We ran r²SCAN+rVV10 on Pt2 Se5 Te3 Zr2 in Pm, #6 (ε_[100] = +0.8%, uniaxial) and found that its calculated energy band gap is 0.00 eV.

Experiment gives HfS2 (1T layered, P-3m1) a band gap of 2.0 eV. We ran HSE06+D3 on hafnium disulfide (HfS2) in Fd-3m, #227 and found that its calculated energy band gap is 1.33 eV.

We ran GW (G₀W₀@r²SCAN) on Mg1 S6 Sc2 Si1 in R-3, #148 and found that its calculated energy band gap is 2.83 eV.

When Ge1 Se1 Sn1 Te1 in P21/m, #11 is calculated with PBE0, the calculated energy band gap is 1.01 eV.

When Os3 P6 Sb2 W1 in Cm, #8 (same cell size and shape as WMo3P6Sb2) is calculated with HSE06, the calculated energy band gap is 0.00 eV.

We ran HSE06 on Al3 Cu1 Pt1 in I4mm, #107 and found that its calculated energy band gap is 0.00 eV.

When Bi2 Fe1 Y6 in P-62m, #189 is calculated with r²SCAN, the calculated energy band gap is 0.00 eV.

Experiment gives FeSi2 (β, Cmce) a band gap of 0.87 eV (pseudo-direct, approximate). We ran HISS on iron disilicide (FeSi2) in I4/mmm, #139 and found that its calculated energy band gap is 0.00 eV.

We ran optB88-vdW on InBiSe2 in R3m (+1.5% uniaxial strain along [1-100]) (remark: doubtful: the k-points may have missed a band edge, or a crossing of bands) and found that its calculated energy band gap is 0.51 eV.

When Ge1 Mg2 O4 Pb1 in Pmm2, #25 is calculated with HSE06, the calculated energy band gap is 0.71 eV.

We ran HSE06 on Bi1 In2 Sb1 in P21/m, #11 (+0.75% biaxial strain parallel to (100)) and found that its calculated energy band gap is 0.00 eV.

We ran HSE06 on plutonium monosilicide (PuSi) in F-43m, #216 (remark: not the ground state) and found that its calculated energy band gap is 0.00 eV.

In experiments on unstrained Ge1 Se3 Tl2 (triclinic, P-1), the band gap is 1.7 eV. When Ge1 Se3 Tl2 in P-1, #2 (+1.5% biaxial strain parallel to (001)) is calculated with MVS, the calculated energy band gap is 1.52 eV.

When RbLiHgSe2 in I-4m2 is calculated with DD-RSH-CAM, the calculated energy band gap is 1.88 eV.

When Ca1 Cl6 Ge1 In2 in R3, #146 is calculated with HSE06, the calculated energy band gap is 4.39 eV.

When Ca3 In1 Ni8 in R3m, #160 (under 5 GPa) is calculated with SOGGA, the calculated energy band gap is 0.00 eV.